Computed values

## Os3S8 [R-3]
r2SCAN results
mean atomic volume: 16.7 Å3/atom

## tetradymite-type Bi2TeSe2
r2SCAN results
mean atomic volume: 32.2 Å3/atom
measured: volume = 29.43 Å³/atom (diffraction)

## Sn3Dy4O12 [P-1]
r2SCAN results
mean atomic volume: 13.1 Å3/atom

## Ag2GeS2 [C2/m]
HSE06 results
mean atomic volume: 23.4 Å3/atom

## stannite-type CZTSe
HSE06 results
mean atomic volume: 23.4 Å3/atom
measured: volume = 22.93 Å³/atom (diffraction)

## orthorhombic barium germanate
HSE06 results
mean atomic volume: 17.2 Å3/atom

## BiPb2NaSe2S2 [R-3m]
r²SCAN+rVV10 results
mean atomic volume: 26.6 Å3/atom

## Cs2HfO3 [Cmcm]
r2SCAN results
mean atomic volume: 21.5 Å3/atom

## NaSr4CuSb2Te2 [Pmmn]
r²SCAN+rVV10 results
mean atomic volume: 31.9 Å3/atom

## AuGe7V16O48 [P1]
r²SCAN+U results
mean atomic volume: 10.3 Å3/atom

## InSe3 [P1]
r²SCAN+rVV10 results
mean atomic volume: 28.9 Å3/atom

## Ir5Th2Na2Si5 [P4/nmm]
r2SCAN results
mean atomic volume: 19.2 Å3/atom

## ZrMgCa3O6 [R-3c]
r2SCAN results
mean atomic volume: 13.1 Å3/atom

## dicalcium nitride [Fd-3m]
r²SCAN+rVV10 results
mean atomic volume: 22.8 Å3/atom
measured: Ca2N (R-3m): volume = 24.02 Å³/atom (298 K, diffraction)

## Zr2Cu3NaO6 [C2/m]
r2SCAN results
mean atomic volume: 13.8 Å3/atom

## GeMo3O8 [P63mc]
HSE06 results
mean atomic volume: 11.5 Å3/atom

## Al10Cu3Fe14Si [Pmm2]
r2SCAN results
mean atomic volume: 12.5 Å3/atom

## In2Hg4Zr2N [P-3m1]
r²SCAN+rVV10 results
mean atomic volume: 20.6 Å3/atom

## CrTa4Si3 [I4/mcm]
r2SCAN results
mean atomic volume: 15.1 Å3/atom

## Lu2HfSnS6 [Pm]
r²SCAN+rVV10 results
mean atomic volume: 22.6 Å3/atom

## V2SiS4 [Pnma]
r²SCAN+rVV10 results
mean atomic volume: 18.2 Å3/atom

## CuHf3V8O24 [P-1]
HSE06 results
mean atomic volume: 13.4 Å3/atom

## CsThCo4Ge4 [P4/mmm]
r2SCAN results
mean atomic volume: 20.5 Å3/atom

## Cu2MgSc2 [P4/mbm]
r2SCAN results
mean atomic volume: 18.2 Å3/atom